Simulation summary

When Na2Ga2GeS6 (Fdd2) is measured, a = 12.405, b = 22.73, c = 7.274 Å (single crystal, 293 K, single-crystal X-ray diffraction, on the paper's own axes). At the rev-vdW-DF2 level, Na₂Ga₂GeS₆ [Fdd2] shows an a of 12.646 Å, a unit cell dimension b of 22.614 Å and a c lattice constant of 7.264 Å.

According to BEEF-vdW, C14 ScMn₂ [P6₃/mmc] has a volume per atom of 14.9 Å^3/atom.

In experiments on Sm2Ti2O5S2 (I4/mmm), a = 3.819, c = 22.964 Å (diffraction). According to HSE, Sm2Ti2O5S2 [I4/mmm] has an a of 3.803 Å and a c lattice constant of 23.071 Å.

Measurements on Cs2ZnGe3Se8 (P212121) find a band gap of 2.31 eV (orthorhombic). According to B3LYP, Cs₂ZnGe₃Se₈ [P2₁2₁2₁] (geometry: r2SCAN-rVV10) (remark: it relaxed far from the starting structure) has a calculated band gap of 2.64 eV.

At the revPBE+D3 level, EuAuSb [P63/mmc] shows a Eu spin magnetic moment ms of 6.82 Bohr magnetons.

At the revPBE+D3 level, RbInS₂ [C2/c] shows a formation energy per atom of -1.01 eV per atom.

Measurements on BaY2CuO5 (Pnma) find a formation enthalpy of -2660 kJ/mol (orthorhombic Pnma, 298 K, dissolution calorimetry). According to HSE, green phase Y-211 has a formation energy per atom of -2.83 eV per atom.

According to revTPSS, BaCuTeF [P4/nmm] has a formation energy per atom of -1.92 eV per atom.

According to SCAN, dimorphite (tetraarsenic trisulfide) has a formation energy per atom of -0.16 eV per atom.

Experiment gives PbCuAsS3 (Pmn21) a volume of 22.44 Å³/atom (diffraction). At the r²SCAN+rVV10 level, PbCuAsS₃ [Pmn2₁] shows a volume per atom of 22.4 Å^3/atom.

Experiment gives LuPO4 (I41/amd) a formation enthalpy of -1956 kJ/mol (powder, 298.15 K, oxide-melt solution calorimetry). According to revPBE, xenotime-type lutetium(III) phosphate has a formation energy per atom of -2.79 eV per atom.

When TlPbI3 (Cmcm) is measured, the volume is 40.81 Å³/atom (diffraction). At the DFT-LDA level, thallium lead triiodide (TlPbI₃) [Cmcm] shows a volume per atom of 37.6 Å^3/atom.

In the lab, BiMn2O5 (Pbam) shows a bulk modulus of 138 GPa (synchrotron powder XRD in diamond anvil cell). At the r²SCANh, Reuss's bound, as under hydrostatic pressure level, mullite-type BiMn₂O₅ shows a B0 of 141 GPa.

At the RPBE level, indium orthovanadate-III shows a calculated minimum direct energy gap of 2.98 eV.

At the PBE+D3 level, KInS₂ [C2/c] shows an a of 10.994 Å, a unit cell dimension b of 10.992 Å, a c lattice constant of 15.064 Å and an angle β between lattice vectors a and c of 102.16 degrees.

According to r²SCAN+D4, rhombohedral titanous fluoride [R-3c] has a Ti spin magnetic moment ms of 0.72 Bohr magnetons.